Computed values

1. Ba3SrTe4 (Pm-3m), +1% uniaxial strain along [110]: LDA electron effective mass m* 0.29 m₀
2. Pd3Co3FeMn (P4mm, #99), +1.6% biaxial strain in the (001) plane: PBE lattice parameter a 3.919 Å, unit-cell parameter c 6.960 Å, crystal density 9.428 g/cm³, avg. NN distance rNN 2.519 Å, min. Mn–1NN distance 2.642 Å, longest Mn–neighbour distance in the first coordination sphere 2.800 Å
3. ordered CaHf0.5Zr0.5O3 (I4/m, #87): PBEsol calculated minimum vertical band gap 3.907 eV
4. SrPbO3 (P3m1): PBEsol mean atomic volume 15 A^3/atom [experimental value: SrPbO3 (Pnma): volume 14.54 Å³/atom (diffraction)]
5. ReNbS2Te2 (P-6m2, #187), at 2 GPa: PBE+D3(BJ) mean atomic volume 20 A^3/atom
6. CoSi (Pm-3m, #221), on the lattice of RuSi: PET-OMat-S (machine-learned potential) (remark: without LO-TO splitting) maximum zone-center phonon frequency (no LO-TO splitting) 149 cm⁻¹ [experimental value: unstrained CoSi (P213): highest zone-centre phonon 420 cm⁻¹ (single crystal, infrared reflectivity)]
7. InGa3Se3S (P3m1), +0.5% uniaxial strain along [0001]: LDA hole eff. mass (directional harmonic avg.) 0.220 m₀, E_strain 0.015 meV per atom, uniaxial stress σ (positive in tension) 0.171 GPa
8. A15 Nb3Al (Pm-3n), -3% biaxial strain in the (001) plane, other dimensions held: CHGNet 0.3.0 (machine-learned potential) E_strain 47.73 meV per atom, mean in-plane stress σ∥ (positive = tensile) -15.77 GPa
9. BiSe (P6_3mc, #186): PBE+D3(BJ) mean atomic volume 30 A^3/atom [experimental value: BiSe (Fm-3m): volume 26.87 Å³/atom (diffraction)]
10. CrLi2Se2 (P-4m2, #115): WC lowest zone-center optical phonon frequency (negative if imaginary) 88.79 cm⁻¹
11. MoW2S9 (Cmmm, #65): PET-OMAD-S (machine-learned potential) (remark: without LO-TO splitting) maximum zone-center phonon frequency (no LO-TO splitting) 454 cm⁻¹
12. NbV2TiSi8 (Pmm2, #25), +1% biaxial strain in the (001) plane: PET-OMat-S (machine-learned potential) E_strain 2.705 meV per atom, mean in-plane stress σ∥ (positive = tensile) 3.066 GPa